First-principles data

formula & space group & case & expt. & theory & remark & result \\
\hline
ZnBi2Te4 & - & sheet, +2.4% biaxial strain in its plane & - & PET-OMat-S (machine-learned potential) & - & strain energy per atom 7.977 meV atom⁻¹; mean in-plane 2D stress (positive = tensile) 2.162 N/m \\
In6TeS2Se3 & - & nanosheet & - & WC & - & calculated E_gap 1.77 eV \\
Al2TaNbO8 & Pnc2 & +0.75% biaxial strain in the (100) plane & - & r2SCAN & - & maximum first-shell bond length around aluminum 1.941 Å; εzz (z normal to the (100) plane) -0.632 % \\
Zn3InAlO6 & #160 & +1% biaxial strain in the (0001) plane & - & PBE & - & calculated E_gap 1.28 eV \\
Cs2PbSnCl6 & #83 & -3% uniaxial strain along [110] & - & PBE & - & electron effective mass m* 0.27 m0 \\
ZnIn4SnN6 & #8 & - & - & rSCAN & doubtful: it includes the strain energy of another functional's geometry & formation enthalpy -0.07 eV atom⁻¹ \\
NaLuMn6O8 & #146 & - & - & PBE+U & - & atomic volume 12.2 Å3/atom \\
SnGe & P63mc & - & - & LAK & doubtful: it includes the strain energy of another functional's geometry & formation enthalpy 0.11 eV atom⁻¹ \\
Nb3MoS2Se6 & P3m1 & - & - & LDA & - & calculated E_gap 0.00 eV \\
In5P2As3 & R3m & - & - & PBEsol & - & cell parameter a 4.248 Å; c lattice constant 51.99 Å; density ρ 5.277 g/cm3; ⟨dNN⟩ 2.582 Å \\
Ag3Bi2ScSe6 & #164 & - & - & PET-MAD-S 1.6 (machine-learned potential) & without LO-TO splitting & highest Γ-point phonon frequency 242 cm-1 \\
Cu2HgTiTe4 & I-42m & - & - & r2SCAN & - & formation enthalpy -0.32 eV atom⁻¹ \\
Cu3Te2Se & #187 & - & - & PBEsol & - & atomic volume 22.8 Å3/atom \\
CaZrPd4Sb2 & R-3m & at 2 GPa & - & PBEsol & - & atomic volume 18.3 Å3/atom \\
B2 YZn & - & -1% biaxial strain in the (111) plane & unstrained YZn (Pm-3m): volume = 22.56 Å³/atom (diffraction) & LDA & - & atomic volume 20.7 Å3/atom \\
Cs2Sr8Si3S5 & Fmm2 & - & - & MACE-MPA-0 (machine-learned potential) & - & frequency of the lowest Γ-point optical mode (negative values denote imaginary frequencies) -25.80 cm-1 \\
rock-salt cesium fluoride & - & - & - & HSE06 & - & calculated minimum direct energy gap 7.502 eV \\
Cu2WS4 & - & sheet, +2% biaxial strain in its plane & - & WC & - & valence band maximum below the vacuum level 5.72 eV \\
AgSn & #166 & - & - & PBEsol & - & atomic volume 21.1 Å3/atom \\
BiSbAs2O8 & #6 & +3% uniaxial strain along [001] & - & rVV10 & - & strain energy per atom 1.919 meV atom⁻¹; uniaxial stress (tension positive) 1.341 GPa \\
theta-tantalum nitride & #187 & +0.5% biaxial strain in the (0001) plane & - & PBEsol & - & average DOS within approximately ±0.2 eV of the Fermi level 0.036 states/eV per atom; strain energy per atom 1.364 meV atom⁻¹; ⟨σ∥⟩ (tension positive) 4.073 GPa \\
SrPbZr2O6 & #121 & - & - & PBE & doubtful: it includes the strain energy of another functional's geometry & formation enthalpy -2.88 eV atom⁻¹ \\
In3AlO6 & R3 & - & - & HSE06@PBE & - & calculated E_gap 3.06 eV \\
Ta3Mo5 & #47 & +3% biaxial strain in the (010) plane, other dimensions held & - & BLYP & - & average DOS within approximately ±0.2 eV of the Fermi level 0.611 states/eV per atom \\